formula  space group  theory  estimated energy of Ce³⁺'s lowest 4f-5d absorption [eV]
K5Li3Ba4Mg4H24  R3m  r2SCAN+U ΔSCF, scaled to measurement  2.20
Ba3Sc2O5I2  I4/mmm  r2SCAN+U ΔSCF, scaled to measurement  3.22
K2Ba3Mg2H12  R-3m  r2SCAN+U ΔSCF, scaled to measurement  2.11
Li4Sr3Si2N6  C2/m  PBEsol ΔSCF, scaled to measurement  2.35
Ba2SiSe2S2  P21/m  PBEsol ΔSCF, scaled to measurement  3.27
Sr3Al2Si3O12  Ia-3d  PBEsol ΔSCF, scaled to measurement  2.56
Ba3CaMgSi2N6  Fdd2  r2SCAN+U ΔSCF, scaled to measurement  2.31
SrGa4Se7  Pmn21  r2SCAN+U ΔSCF, scaled to measurement  2.91
RbGdZnSe3  Cmcm  r2SCAN+U ΔSCF, scaled to measurement  2.66
SrCa2Al2N4  Pnna  PBEsol ΔSCF, scaled to measurement  2.59
LuSiO2N  C2/c  PBEsol ΔSCF, scaled to measurement  3.45
x-Ca2SiO4  P21/c  PBEsol ΔSCF, scaled to measurement  3.61